First-principles data

With PET-OMat-S (machine-learned potential), we obtain for MgGeS2 (R-3m) an elastic constant C44 of 49.13 GPa, a Poisson's ratio (Hill average) of 0.234, a longitudinal speed of sound in a polycrystal of 5.968 km/s, a transverse speed of sound in a polycrystal of 3.517 km/s and an elastic Debye temperature of 432.9 K.

Calculations on HfV5 (P-3m1) with PET-MAD-S 1.6 (machine-learned potential) yield an elastic constant C44 of 39.71 GPa, a Poisson's ratio (Hill average) of 0.433, a longitudinal speed of sound in a polycrystal of 4.330 km/s, a transverse speed of sound in a polycrystal of 1.489 km/s and an elastic Debye temperature of 204.9 K.

With PET-OMat-S (machine-learned potential), we obtain for NbMoCu (P4/nmm) an elastic constant C44 of 47.85 GPa, a Poisson's ratio (Hill average) of 0.367, a longitudinal speed of sound in a polycrystal of 5.363 km/s, a transverse speed of sound in a polycrystal of 2.456 km/s and an elastic Debye temperature of 330.7 K.

Calculations on tetragonal CuIr₂Zn (P4mm) with MACE-MPA-0 (machine-learned potential) yield an elastic constant C44 of 107.3 GPa, a Poisson's ratio (Hill average) of 0.303, a longitudinal speed of sound in a polycrystal of 4.674 km/s, a transverse speed of sound in a polycrystal of 2.485 km/s and an elastic Debye temperature of 345.5 K.

With SevenNet-0 (machine-learned potential), we obtain for trigonal HfN₆TiZr₄ (P3m1) an elastic constant C44 of 136.3 GPa, a Poisson's ratio (Hill average) of 0.326, a longitudinal speed of sound in a polycrystal of 7.132 km/s, a transverse speed of sound in a polycrystal of 3.622 km/s and an elastic Debye temperature of 531.7 K.

With PET-OMat-S (machine-learned potential), we obtain for ScRhPtIn (I-4m2) an elastic constant C44 of 79.31 GPa, a Poisson's ratio (Hill average) of 0.312, a longitudinal speed of sound in a polycrystal of 4.566 km/s, a transverse speed of sound in a polycrystal of 2.385 km/s and an elastic Debye temperature of 307.4 K.

Calculations on tetragonal As₅BGa₂In₂ (I4̄m2) with DFT (PBEsol) yield an elastic constant C44 of 45.78 GPa, a Poisson's ratio (Hill average) of 0.282, a Vickers hardness (empirical estimate) of 5.366 GPa, a longitudinal speed of sound in a polycrystal of 4.603 km/s, a transverse speed of sound in a polycrystal of 2.536 km/s and an elastic Debye temperature of 297.3 K.

Calculations on Na2PbCdCl6 (R3) with SevenNet-l3i5 (machine-learned potential) yield an elastic constant C44 of 10.37 GPa, a Poisson's ratio (Hill average) of 0.330, a longitudinal speed of sound in a polycrystal of 3.155 km/s, a transverse speed of sound in a polycrystal of 1.588 km/s and an elastic Debye temperature of 175.0 K.

Calculations on cubic AuSbSn (F4̄3m) with DFT (PBEsol) yield an elastic constant C44 of 9.41 GPa, a Poisson's ratio (Hill average) of 0.411, a longitudinal speed of sound in a polycrystal of 3.216 km/s, a transverse speed of sound in a polycrystal of 1.252 km/s and an elastic Debye temperature of 143.8 K.

Calculations on tetragonal As₄CdGa₂Sn (I4̄2m) with rev-vdW-DF2 yield an elastic constant C44 of 35.67 GPa, a highest zone-centre vibration of the computed cell of 227.9 cm⁻¹, a Poisson's ratio (Hill average) of 0.278, a longitudinal speed of sound in a polycrystal of 4.151 km/s, a transverse speed of sound in a polycrystal of 2.301 km/s and an elastic Debye temperature of 255.5 K.

Calculations on rhombohedral CoKTe₂ (R3m) with DFT-LDA yield an elastic constant C44 of 22.86 GPa, a Poisson's ratio (Hill average) of 0.256, a longitudinal speed of sound in a polycrystal of 3.876 km/s, a transverse speed of sound in a polycrystal of 2.219 km/s and an elastic Debye temperature of 251.0 K.

With MACE-MPA-0 (machine-learned potential), we obtain for MoPt2Ni (P4/mmm) an elastic constant C44 of 106.7 GPa, a Poisson's ratio (Hill average) of 0.328, a longitudinal speed of sound in a polycrystal of 4.935 km/s, a transverse speed of sound in a polycrystal of 2.498 km/s and an elastic Debye temperature of 341.4 K.

Calculations on W4Pt (R-3m) with PET-MAD-S 1.6 (machine-learned potential) yield an elastic constant C44 of 90.97 GPa, a Poisson's ratio (Hill average) of 0.344, a longitudinal speed of sound in a polycrystal of 4.584 km/s, a transverse speed of sound in a polycrystal of 2.234 km/s and an elastic Debye temperature of 297.7 K.

With MACE-MPA-0 (machine-learned potential), we obtain for rhombohedral AgInTe₂ (R3m) an elastic constant C44 of 4.63 GPa, a Poisson's ratio (Hill average) of 0.402, a longitudinal speed of sound in a polycrystal of 2.791 km/s, a transverse speed of sound in a polycrystal of 1.130 km/s and an elastic Debye temperature of 116.2 K. As measured, AgInTe2 (chalcopyrite, I-42d) has a Debye temperature of 156 K (calorimetric, 0 K value, low-temperature specific heat). As measured, AgInTe2 (diamond-like, I-42d) has a longitudinal speed of sound of 3.159 km/s (ceramic, ultrasonic resonance interference) and a transverse speed of sound of 1.516 km/s (ceramic, ultrasonic resonance interference).

Calculations on trigonal Al₃CoCuNi (P3m1) with SevenNet-0 (machine-learned potential) yield an elastic constant C44 of 20.89 GPa, a Poisson's ratio (Hill average) of 0.413, a longitudinal speed of sound in a polycrystal of 5.656 km/s, a transverse speed of sound in a polycrystal of 2.176 km/s and an elastic Debye temperature of 318.9 K.

Calculations on tetragonal InOY₂Zr (P4/mmm) with MACE-MPA-0 (machine-learned potential) yield an elastic constant C44 of 57.48 GPa, a Poisson's ratio (Hill average) of 0.259, a longitudinal speed of sound in a polycrystal of 4.821 km/s, a transverse speed of sound in a polycrystal of 2.750 km/s and an elastic Debye temperature of 330.1 K.

With PET-OMat-S+D3(BJ) (machine-learned potential), we obtain for trigonal AlCaHSn (P3m1) an elastic constant C44 of 32.06 GPa, a Poisson's ratio (Hill average) of 0.244, a longitudinal speed of sound in a polycrystal of 4.628 km/s, a transverse speed of sound in a polycrystal of 2.691 km/s and an elastic Debye temperature of 328.7 K.

With PET-OMAD-S (machine-learned potential), we obtain for AlSc4InN6 (P3m1) an elastic constant C44 of 121.7 GPa, a Poisson's ratio (Hill average) of 0.220, a longitudinal speed of sound in a polycrystal of 8.548 km/s, a transverse speed of sound in a polycrystal of 5.123 km/s and an elastic Debye temperature of 761.2 K.

Calculations on tetragonal MgPb₆Se₇ (I4/mmm) with SevenNet-0 (machine-learned potential) yield an elastic constant C44 of 11.02 GPa, a Poisson's ratio (Hill average) of 0.286, a longitudinal speed of sound in a polycrystal of 2.996 km/s, a transverse speed of sound in a polycrystal of 1.640 km/s and an elastic Debye temperature of 177.2 K.

Calculations on Ti3Nb3C4N2 (P4mm) with PET-OMAD-S (machine-learned potential) yield an elastic constant C44 of 120.3 GPa, a Poisson's ratio (Hill average) of 0.258, a longitudinal speed of sound in a polycrystal of 8.421 km/s, a transverse speed of sound in a polycrystal of 4.810 km/s and an elastic Debye temperature of 730.6 K.

Calculations on rhombohedral BiInSSn (R3m) with PET-OMat-S (machine-learned potential) yield an elastic constant C44 of 11.89 GPa, a Poisson's ratio (Hill average) of 0.344, a longitudinal speed of sound in a polycrystal of 2.460 km/s, a transverse speed of sound in a polycrystal of 1.201 km/s and an elastic Debye temperature of 124.5 K.

With PET-MAD-S 1.6 (machine-learned potential), we obtain for HgZn3Se3Te (P3m1) an elastic constant C44 of 18.84 GPa, a Poisson's ratio (Hill average) of 0.314, a longitudinal speed of sound in a polycrystal of 3.666 km/s, a transverse speed of sound in a polycrystal of 1.909 km/s and an elastic Debye temperature of 215.1 K.

With PET-OMat-S (machine-learned potential), we obtain for Zn5SeTe4 (I-4m2) an elastic constant C44 of 29.13 GPa, a Poisson's ratio (Hill average) of 0.291, a longitudinal speed of sound in a polycrystal of 3.696 km/s, a transverse speed of sound in a polycrystal of 2.008 km/s and an elastic Debye temperature of 218.8 K.

Calculations on FeRhSi2 (P4/mmm) with MACE-MPA-0 (machine-learned potential) yield an elastic constant C44 of 64.11 GPa, a Poisson's ratio (Hill average) of 0.382, a longitudinal speed of sound in a polycrystal of 7.000 km/s, a transverse speed of sound in a polycrystal of 3.056 km/s and an elastic Debye temperature of 452.4 K.